DFT results

DFT (r2SCAN) gives Re₂Sc₃Ge₃ (P6₃/mcm, No. 193) a pressure coefficient of the highest zone-center phonon frequency of 3.52 cm⁻¹ per GPa, a Grüneisen parameter γ of the highest Γ-point mode of 1.67, a dω/dP of the highest Raman-active mode of 3.29 cm⁻¹ per GPa, a min. mode Gruneisen parameter at Γ (wavenumbers over 50 cm⁻¹) of 0.97, a bulk modulus from hydrostatic compression of 153 GPa and a frequency of the highest optical mode at q = 0 neglecting LO–TO splitting of 322 cm-1.
DFT (r2SCAN) predicts that the (110) B2 nickel monoaluminide surface (non-spin-polarized) has a vacuum work function of 4.8 eV. Measurements on the (110) surface of NiAl (Pm-3m) find a work function of 4.8 eV (single crystal, (110) face).